Q: What does GGA-PBEsol give for Mn2ZnGa (space group Fm-3m)?
A: The bulk modulus B_0 is 154 GPa.

Q: What does PET-OMat-S (machine-learned potential) give for Ca2CuNiSi4 (space group Imm2)?
A: The bulk modulus B_0 is 77 GPa.

Task: estimate the MACE-MPA-0 (machine-learned potential) result for HfUN2 (space group P4/mmm).
Answer: bulk modulus B_0 247 GPa

Task: estimate the PET-OMat-S (machine-learned potential) result for TiNb3Ni4 (space group I4mm).
Answer: bulk modulus B_0 173 GPa

Task: estimate the PET-MAD-S 1.6 (machine-learned potential) result for IrSn4 (space group P4/nbm).
Answer: bulk modulus B_0 66 GPa

Q: What does EAM (force field) give for Fe3Co2Ni5 (space group P3m1)?
A: The bulk modulus B_0 is 151 GPa.

Q: What does MACE-MPA-0 (machine-learned potential) give for strontium zinc oxide (space group P3_121)?
A: The bulk modulus B_0 is 88 GPa.

Q: What does SevenNet-0 (machine-learned potential) give for MoRh4Pt4 (space group I4/mmm)?
A: The bulk modulus B_0 is 240 GPa.

Task: estimate the PET-OMat-S (machine-learned potential) result for Co8CN3 (space group C2/m).
Answer: bulk modulus B_0 254 GPa

Q: What does SevenNet-0 (machine-learned potential) give for CsPbTlBr6 (space group P312)?
A: The bulk modulus B_0 is 14 GPa.

Q: What does MACE-MPA-0 (machine-learned potential) give for Zr3TiVN5 (space group Imm2) (remark: not the ground state)?
A: The bulk modulus B_0 is 237 GPa.

Q: What does GGA-PBEsol give for Sn6SiO8 (space group F-43m)?
A: The bulk modulus B_0 is 43 GPa.

Task: estimate the PET-OMAD-S (machine-learned potential) result for SrCdNi6O8 (space group Pm-3).
Answer: bulk modulus B_0 192 GPa

Q: What does PET-MAD-S 1.6 (machine-learned potential) give for Mg2LaSnGe (space group I4mm)?
A: The bulk modulus B_0 is 62 GPa.

Task: estimate the GGA-PBEsol result for HfPd2Cu (space group P4/mmm).
Answer: bulk modulus B_0 177 GPa

Q: What does r²SCAN give for Mg4As7P (space group P1)?
A: The bulk modulus B_0 is 49 GPa.

Q: What does PET-OMAD-S (machine-learned potential) give for Mg7In (space group P-6m2)?
A: The bulk modulus B_0 is 37 GPa.

Task: estimate the rVV10 result for CdPSe2S (space group C2/m).
Answer: bulk modulus B_0 30 GPa

Q: What does SevenNet-0 (machine-learned potential) give for ordered Ga0.5Al0.5Sb0.75P0.25 (space group Pm)?
A: The bulk modulus B_0 is 50 GPa.

Measurements on SrSm2Al2O7 (I4/mmm) find a bulk modulus of 159.8 GPa (polycrystal, sound velocity).
Task: estimate the MACE-MPA-0 (machine-learned potential) result for Ruddlesden-Popper SrSm2Al2O7.
Answer: bulk modulus B_0 174 GPa

Task: estimate the MACE-MPA-0 (machine-learned potential) result for Hf4Ir4Co2Ni2AlGa3 (space group Fmm2) (remark: doubtful: it relaxed to a cell whose proportions differ from the given one's by over 8%).
Answer: bulk modulus B_0 198 GPa

Task: estimate the GGA-PBEsol result for YSc2GaO (space group Cmcm).
Answer: bulk modulus B_0 96 GPa

Task: estimate the GGA-PBEsol result for Ni4CuAl3 (space group P4/mmm).
Answer: bulk modulus B_0 179 GPa

Q: What does GGA-PBEsol give for CoAg2Cu (space group R3m)?
A: The bulk modulus B_0 is 147 GPa.

Q: What does r²SCAN give for V3FePt12 (space group P4/mmm)?
A: The bulk modulus B_0 is 250 GPa.

Task: estimate the GGA-PBEsol result for RhGa4Al (space group I4/mcm).
Answer: bulk modulus B_0 104 GPa

Task: estimate the PET-OMAD-S (machine-learned potential) result for IrCu2Al4 (space group Cmmm).
Answer: bulk modulus B_0 134 GPa

Q: What does GGA-PBEsol give for Ru2Ni (space group Cmcm)?
A: The bulk modulus B_0 is 312 GPa.

Task: estimate the MACE-MPA-0 (machine-learned potential) result for Rh6Ni5 (space group P-1).
Answer: bulk modulus B_0 230 GPa

Task: estimate the PET-OMAD-S (machine-learned potential) result for Cs2VOF5 (space group I4mm).
Answer: bulk modulus B_0 16 GPa

Q: What does GGA-PBEsol give for NbNi2 (space group I4/mmm)?
A: The bulk modulus B_0 is 222 GPa.

Q: What does PET-OMAD-S (machine-learned potential) give for ordered In0.125Ga0.375Al0.5Sb (space group C2)?
A: The bulk modulus B_0 is 49 GPa.